Calculated properties

magnesium sulphide (MgS) (P6_3mc), silver-on-magnesium substitution (site 2 of 2), substituted fraction x = 1/16 by DFT (LDA) (remark: doubtful: the moment doesn't fit the electron count, so bands are partly filled on this k-mesh) -> calculated largest spacing between adjacent energy levels near the Fermi level 2.696 eV, calculated highest occupied to lowest unoccupied eigenvalue gap 0.000 eV
InGa2As3 (Cmc2_1) by PET-OMat-S (machine-learned potential) -> mean atomic volume 26 Å³/atom
In4NP3 (R3m), (11-20) surface, 8.1 Å thin film by DFT-r2SCAN -> ionization energy 5.5 eV
WMo (Cmmm), (010) surface, 6.7 Å film by RPBE -> density of states within about 0.2 eV of the Fermi energy 0.855 states/eV per atom
rhombohedral BFO, germanium-on-bismuth substitution, substituted fraction x = 1/6 by AM05 (remark: doubtful) -> net spin magnetization integrated over the cell 0.214 Bohr magnetons, highest spin magnetic moment among all atomic sites 3.647 Bohr magnetons
Y3HoN4 (Pm-3m) by DFT-PBEsol -> density of states within about 0.4 eV of the Fermi energy 0.429 states/eV per atom, spin polarization near the Fermi level -90.78 %, Hill shear modulus 126.8 GPa, Young's modulus (Voigt–Reuss–Hill average) 304.3 GPa, max. Γ phonon freq. (computed cell) 438.6 cm⁻¹, highest spin magnetic moment among all atomic sites 3.851 Bohr magnetons
Ge3H, two-dimensional crystal, Cl substituted for the outermost H atoms by revPBE -> ionization energy 5.8 eV
ordered Si0.5Ge2.5N4 (Pm) by PET-OMat-S (machine-learned potential) -> Si3N4–Ge3N4 mixing energy (P63/m endmembers as reference) 10.34 meV per atom
ZnHf2N3I (P4/mmm) by DFT-r2SCAN -> mean atomic volume 15 Å³/atom
ordered In0.5Ga0.5N (P3m1), (11-20) surface, 10.1 Å thin film by WC -> electron affinity 4.5 eV
CdAlGaTe4 (I-4) by DFT-PBEsol (remark: doubtful) -> electron effective mass 0.50 m_e
B2 ScAl, palladium-on-aluminum substitution, substituted fraction x = 1/16 by RPBE -> density of states within about 0.4 eV of the Fermi energy 0.569 states/eV per atom
ordered Sc0.5Ga0.5N (C2/m) by DFT-PBE -> max. Γ phonon freq. (computed cell) 644.0 cm⁻¹
ordered Cd0.5Hg0.5Te (P3m1), (11-20) surface, 9.2 Å thin film by DFT-PBEsol -> ionization energy 5.2 eV
ordered Hf0.25Zr0.75S3, two-dimensional crystal by vdW-DF2 (remark: doubtful: it includes the strain energy of another functional's geometry) -> alloy formation energy referenced to the corresponding ZrS3 and HfS3 sheets 0.118 meV per atom
ordered Si0.5Ge0.5 (Imm2) by PET-OMat-S (machine-learned potential) -> mean atomic volume 22 Å³/atom
ferroelectric LiNbO3 (R3c) by DFT-r2SCAN -> lattice constant a 5.137 Å, lattice parameter c 13.88 Å, mass density 4.642 g/cc, mean nearest-neighbor separation 1.913 Å, shortest interatomic distance 1.879 Å; vs measured: a = 5.152, c = 13.834 Å (powder XRD), density = 4.64 g/cm³ (trigonal, X-ray density)
Hf2Sn2Se3S5 (Cm) by r2SCAN+D3(BJ)-ATM (remark: doubtful: it includes the strain energy of another functional's geometry) -> HfSnS4–HfSnSe4 mixing energy (P3m1 endmembers as reference) -5.598 meV per atom
rh-indium(III) oxide, (0001) surface, 4.8 Å thin film by DFT-PBE -> electron affinity 4.4 eV; vs measured: In2O3 (Ia-3): electron affinity = 4.45 eV
Cd8Zn4Se5S3Te4 (P1) by PBE+D3 -> electron effective mass 0.09 m_e
wurtzite ZnO (P63mc), (10-10) surface, 8.5 Å film by DFT-PBE -> ionization energy 5.8 eV; vs measured: ionisation energy = 7.82 eV ((10-10) face)
spinel ZnCo2S4, neutral missing zinc atom, vs. pure elements, 28 atoms/cell by MACE-MPA-0 (machine-learned potential) -> formation enthalpy 1.6 eV
TiSiC2 (P3m1), (11-20) surface, 9.7 Å film by DFT-PBE -> mean nearest-neighbor separation 1.889 Å, film thickness t from the outermost nuclear positions 8.446 Å, shortest interatomic distance 1.795 Å
PtMn (P4/mmm), (101) surface, 8.9 Å film by DFT (LDA) (remark: not the ground state) -> density of states within about 0.2 eV of the Fermi energy 0.556 states/eV per atom, spin polarization near the Fermi level 3.71 %, highest spin magnetic moment among all atomic sites 3.881 Bohr magnetons
NiZnGaBi (P3m1), (11-20) surface, 8.1 Å thin film by SevenNet-l3i5 (machine-learned potential) -> γ_surf 0.5 J/m²
α-cristobalite silicon dioxide, (001) surface, 12.4 Å thin film by DFT-PBE -> calculated Eg^dir 3.755 eV; vs measured: bulk SiO2 (P42/mnm): optical gap = 8.75 eV (single crystal, 290 K, optical absorption threshold)
ditungsten boride (W2B) (I4/mcm) by DFT-PBE -> density of states within about 0.4 eV of the Fermi energy 0.545 states/eV per atom
silicon-I, (111) surface, 12.6 Å slab, dangling bonds saturated with H by DFT-HSE06 -> ionization energy 5.2 eV
In10AlGaN12 (I-42m) by PET-OMat-S (machine-learned potential) -> longitudinal sound velocity vl (polycrystalline) 5.684 km s⁻¹, polycrystalline shear wave velocity 3.075 km s⁻¹, θD from elastic constants 412.6 K
gallium(II) sulfide (GaS) (R-3m), two-dimensional crystal, thickness of 2 layers by r2SCAN+rVV10 -> electron affinity 3.6 eV
Zr3TiS8, sheet by DFT-PBEsol -> ionization energy 6.2 eV
dimolybdenum nitride (Mo2N) (R-3m), (11-20) surface, 4.3 Å thin film by RPBE (remark: doubtful: it includes the strain energy of another functional's geometry) -> γ_surf 2.5 J/m²